First-principles data

| compound | symmetry | case | theory | remark | result | lab value |
|---|---|---|---|---|---|---|
| orthorhombic AgRu<sub>2</sub>Al<sub>3</sub>In | No. 38 | - | DFT (r2SCAN) | - | cell parameter a 4.637 Å; b 4.630 Å; lattice constant c 20.17 Å; density 7.759 g/cm^3; average nearest-neighbor distance 2.625 Å; minimum first-shell coordination distance d<sub>min</sub> of Ag 2.698 Å | - |
| monoclinic BaMnAs<sub>2</sub>O<sub>8</sub> | No. 12 | - | vdW-DF-cx | doubtful: it includes the strain energy of another functional's geometry | heat of formation -1.71 eV per atom | - |
| orthorhombic Ag<sub>3</sub>AsS<sub>4</sub> | No. 31 | -1% (100) biaxial strain | DFT-PBEsol | - | atomic volume 21.6 Å3/atom | unstrained Ag3AsS4 (Pmn21): volume 22.33 Å³/atom (diffraction) |
| tetragonal HfMgTi<sub>2</sub>P<sub>2</sub> | No. 107 | - | mTASK | - | computed band gap 0.00 eV | - |